First-principles data

crystal & space group & case & expt. & method & remark & result \\
\hline
ordered GaP₀.₂As₀.₈ & I-4m2 & +0.8% (001) biaxial strain & - & GFN1-xTB (tight binding) & - & average volume per atom 23.9 Å³ per atom \\
K₂SrMgP₂ & P-4m2 & - & - & PET-MAD-S 1.6 (machine-learned potential) & without LO-TO splitting & top zone-centre optical mode 277 cm⁻¹ \\
W₂Nb & Cmcm & - & - & PET-OMAD-S (machine-learned potential) & without LO-TO splitting & top zone-centre optical mode 246 cm⁻¹ \\
LaAlTa₂O₈ & Imm2 & - & - & HSE06 hybrid DFT & - & lowest optical phonon frequency at Γ (imaginary shown as negative) 40.94 cm⁻¹ \\
ordered Al₀.₅Ga₀.₅Sb & P-4m2 & - & - & HSE06 hybrid DFT & doubtful: it includes the strain energy of another functional's geometry & mixing energy relative to GaSb and AlSb in the F-43m structure 2.010 meV atom⁻¹ \\
LiCaRuGa₃ & R3m & +1.5% (0001) biaxial strain & - & HSE06 hybrid DFT & without LO-TO splitting & top zone-centre optical mode 369 cm⁻¹ \\
K2YBiS4 & P2/m & +1.5% uniaxial strain along [100] & - & HISS+SOC & - & average volume per atom 26.6 Å³ per atom \\
RhPdCuAl & F-43m & - & - & DFT (PBEsol) & - & density of states N(E) averaged over approximately E_F ± 0.2 eV 0.281 states/eV per atom; mean carrier speed at the Fermi energy 6.220 10⁵ m/s; Hill shear modulus 81.57 GPa; Hill Young's modulus E_H 215.4 GPa; C11 266.9 GPa; C12 166.6 GPa \\
MgSnZn₂O₄ & Pmm2 & - & - & PET-OMAD-S+D3(BJ) (machine-learned potential) & - & lowest optical phonon frequency at Γ (imaginary shown as negative) -92.04 cm⁻¹ \\
Mg2MoO5 & Cmcm & - & - & HSE06+BSE & - & binding energy of the first direct exciton 1.368 eV; optical gap (lowest bright exciton) 2.689 eV \\
Cs₂NaAsBr₆ & Fm-3m & - & - & WC & - & average volume per atom 32.6 Å³ per atom \\
ordered PbSi₀.₅Ge₀.₅C & P3m1 & - & - & DFT (PBEsol) & doubtful: the cell and its end members may not have kept one structure & mixing energy relative to Pb₂SiGe₃ and Pb₂SiC₃ in the P3m1 structure -95.75 meV atom⁻¹ \\
ordered Sc₀.₂₅Al₀.₇₅N & Amm2 & uniaxially strained by -0.8% along [010] & - & r2SCAN meta-GGA & - & strain energy 0.561 meV atom⁻¹; axial stress under uniaxial loading (tensile positive) -1.878 GPa \\
TiSi₃C₄ & R3m & P = 4 GPa & - & RS-DDH & - & calculated VBM–CBM gap 1.80 eV \\
PbCuAgGeS₃Se & P1 & - & - & DFT (PBEsol) & - & lowest optical phonon frequency at Γ (imaginary shown as negative) 35.81 cm⁻¹; mean clamped-ion dielectric constant 10.58; zero-frequency electronic refractive index (directional average) 3.252 \\
ordered Al₀.₅Ga₀.₅OCl & Pmm2 & at the lattice parameters of AlInO₂Cl₂ & - & r²SCAN+D3(BJ) & - & calculated minimum direct band gap 4.724 eV \\
PbSnTeSe & P2₁/m & +3.6% [100]/[010] shear strain & - & PET-OMat-S (machine-learned potential) & - & lowest optical phonon frequency at Γ (imaginary shown as negative) -31.66 cm⁻¹ \\
Nb3B4 & Immm & -1.6% biaxial strain in the (100) plane & - & r2SCAN meta-GGA & without LO-TO splitting & top zone-centre optical mode 801 cm⁻¹ \\
Al₃Au₂Zn & P4/mmm & - & - & v2-sregTM & - & density of states N(E) averaged over approximately E_F ± 0.2 eV 0.273 states/eV per atom \\
NbWSi & Fmmm & - & - & DFT (PBEsol) & - & lowest optical phonon frequency at Γ (imaginary shown as negative) 103.4 cm⁻¹; e-ph coupling constant 0.689; mean free path l_e of conduction electrons at room temperature 2.922 nm \\
N₂S₃O₂ & C2/c & P = 6 GPa & - & RS-DDH & - & calculated minimum direct band gap 2.090 eV \\
BaCaCu2AsP & C2/m & - & - & DFT (PBEsol) & - & average volume per atom 20.8 Å³ per atom \\
ordered Sc₀.₂₅In₀.₂₅Al₀.₅N & R-3m & -3.6% (0001) biaxial strain & - & PET-OMAD-S (machine-learned potential) & - & strain energy 46.70 meV atom⁻¹; mean in-plane stress (negative in compression) -22.05 GPa \\
NbZnPt₂ & P4/mmm & - & - & PET-OMat-S (machine-learned potential) & - & formation energy from the elements -0.36 eV/atom \\
Ni₂TaPO₇ & Cm & - & - & r2SCAN meta-GGA & not the ground state & maximum atom-resolved spin moment 1.705 μ_B \\
ordered Mg₀.₄Hg₀.₂Zn₀.₄Te & R3m & - & - & HSE06 hybrid DFT & - & calculated minimum direct band gap 1.430 eV \\
chalcopyrite AgGaS₂ & - & uniaxially strained by +0.75% along [001] & unstrained AgGaS2 (I-42d): highest zone-centre phonon 368 cm⁻¹ (a transverse E mode) & PET-MAD-S 1.6 (machine-learned potential) & without LO-TO splitting & top zone-centre optical mode 344 cm⁻¹ \\
Cs₂AuInH₆ & Cm & - & - & r2SCAN meta-GGA & - & conduction-band effective mass 1.06 mₑ \\
Zn4S2SeTe & Pm & - & - & vdW-DF3-opt1 & - & formation energy from the elements -0.67 eV/atom \\
AgIn₂SbTe₂ & I-4m2 & - & - & r2SCAN meta-GGA & without LO-TO splitting & top zone-centre optical mode 177 cm⁻¹ \\
Hf3GeO8 & I-42m & - & - & PET-OMAD-S (machine-learned potential) & without LO-TO splitting & top zone-centre optical mode 736 cm⁻¹ \\
TaMoS₃Te & P3m1 & - & - & LDA (VWN) & - & density of states N(E) averaged over approximately E_F ± 0.2 eV 0.761 states/eV per atom; maximum atom-resolved spin moment 0.000 μ_B \\